Simulation summary

Calculations on ScBO₃ in P2₁ with r²SCAN yield a mean atomic volume of 9 A^3/atom. In experiments on ScBO3 (R-3c), the volume is 9.93 Å³/atom (diffraction).